Calculated properties

At the GGA-PBEsol level, MgPbP2 (space group I-42d) (+1.6% uniaxial strain along [001]) shows a CBM effective mass of 0.06 m_e.
At the WC level, monoclinic AlNbO4 (space group C2/m) (remark: doubtful) shows a CBM effective mass of 1.25 m_e.
At the EV93 level, Mg₂LiAlSe₄ (space group I-42m) shows a CBM effective mass of 0.27 m_e.
At the r²SCAN level, SnSi3O8 (space group Immm) (-2.25% uniaxial strain along [100]) shows a CBM effective mass of 0.38 m_e.
According to r²SCAN+D3(BJ), C<sub>8</sub>H<sub>4</sub>As<sub>2</sub> (space group P2<sub>1</sub>/c) (at 2 GPa) has a CBM effective mass of 0.75 m_e.
According to r²SCAN, Cu₄InGaAl₂S₈ (space group Amm2) (ε_[100] = -2%, uniaxial) has a CBM effective mass of 0.23 m_e.
According to GGA-PBEsol, La3POS2 (space group C2/m) has a CBM effective mass of 1.17 m_e.
At the mBJ level, Cd3ZnTe4 (space group R3m) shows a CBM effective mass of 0.15 m_e.
According to TASK, C<sub>8</sub>H<sub>8</sub>N<sub>2</sub>S<sub>2</sub> (space group C2/c) (at 3 GPa) (remark: doubtful) has a CBM effective mass of 1.36 m_e.
At the SCAN+rVV10 level, Li2SnGeS4 (space group Cm) shows a CBM effective mass of 0.49 m_e.
According to LDA, C<sub>6</sub>H<sub>13</sub>ClN<sub>2</sub> (space group Cmc2<sub>1</sub>) has a CBM effective mass of 1.26 m_e.
According to TASK, AlSbSSe<sub>3</sub> (space group P1) has a CBM effective mass of 0.88 m_e.
At the SOGGA level, RbScI<sub>4</sub>O<sub>12</sub> (space group C2) shows a CBM effective mass of 1.22 m_e.
At the rVV10 level, C<sub>2</sub>H<sub>12</sub>In<sub>2</sub>N<sub>2</sub> (space group P2<sub>1</sub>/c) shows a CBM effective mass of 0.95 m_e.
At the r²SCAN+D3(BJ) level, C8H4N2Se2 (space group P21/c) (on the lattice of C8H4N2S2) (remark: doubtful) shows a CBM effective mass of 5.91 m_e.
At the TASK level, Hg3AsI3 (space group Pm) shows a CBM effective mass of 0.10 m_e.
According to HSE06+D3(BJ), C<sub>8</sub>H<sub>20</sub>Cl<sub>4</sub>Se<sub>2</sub>Sn (space group P2<sub>1</sub>/c) (at 2 GPa) has a CBM effective mass of 1.95 m_e.
At the vdW-DF2 level, Bi<sub>2</sub>O<sub>2</sub>Se (bismuth oxyselenide) (space group I4/mmm) (+2.25% shear strain between [001] and [100]) (remark: doubtful: the gap is so narrow that the bands may be inverted) shows a CBM effective mass of 0.16 m_e. In the lab, unstrained Bi2O2Se (body-centred tetragonal, I4/mmm) shows an electron mass of 0.14 m_e (single crystal, in the basal plane, 10 K, ARPES).
At the r²SCAN level, chalcopyrite copper gallium telluride (+1.5% uniaxial strain along [100]) shows a CBM effective mass of 0.07 m_e.
At the vdW-DF2 level, Ca<sub>2</sub>TeF<sub>2</sub> (space group P-3m1) (-1% biaxial strain in the (11-20) plane) shows a CBM effective mass of 0.48 m_e.
According to HSE06+D3(BJ), C<sub>10</sub>H<sub>10</sub>F<sub>6</sub>IN<sub>2</sub>P (space group C2/m) (-1.5% biaxial strain in the (100) plane) (remark: doubtful) has a CBM effective mass of 2.22 m_e.
At the r²SCAN level, FeNb2O6 (space group P42/mnm) (remark: doubtful: the gap is so narrow that the bands may be inverted) shows a CBM effective mass of 1.36 m_e.
According to rev-vdW-DF2, CdI2-type tin diselenide (-0.75% biaxial strain in the (10-10) plane) (remark: doubtful: the gap is so narrow that the bands may be inverted) has a CBM effective mass of 0.25 m_e. Experiment gives unstrained SnSe2 (trigonal, P-3m1) an electron mass of 0.4 m_e.
At the r²SCAN level, SrNb2O6 (space group P-31m) (remark: doubtful) shows a CBM effective mass of 1.66 m_e.
At the GAM level, Pb4GaVO8 (space group Cmmm) (at 2 GPa) (remark: doubtful) shows a CBM effective mass of 1.45 m_e.
At the r²SCAN level, CaPAsO<sub>6</sub> (space group P312) (on the lattice of CaSbAsO6) shows a CBM effective mass of 0.47 m_e.
At the r²SCAN level, Ca4SbBr5 (space group C2/m) (+3% uniaxial strain along [010]) shows a CBM effective mass of 0.51 m_e.
At the SG4 level, BaSrSc<sub>4</sub>O<sub>8</sub> (space group P-31m) shows a CBM effective mass of 0.45 m_e.
At the rev-vdW-DF2 level, C<sub>2</sub>As<sub>2</sub>F<sub>12</sub>N<sub>2</sub>Te<sub>4</sub> (space group P2<sub>1</sub>/c) (at 4 GPa) shows a CBM effective mass of 1.00 m_e.
According to GGA-PBEsol, Ca4MgSe5 (space group R-3m) has a CBM effective mass of 0.40 m_e.
At the rVV10 level, C<sub>7</sub>H<sub>5</sub>Br<sub>2</sub>NO<sub>2</sub> (space group P-1) (+1.5% uniaxial strain along [001]) (remark: doubtful) shows a CBM effective mass of 5.91 m_e.
At the SOGGA11 level, Li<sub>3</sub>Y<sub>3</sub>Pd<sub>2</sub>PtSi<sub>3</sub> (space group Cm) (Cm order) shows a CBM effective mass of 0.50 m_e.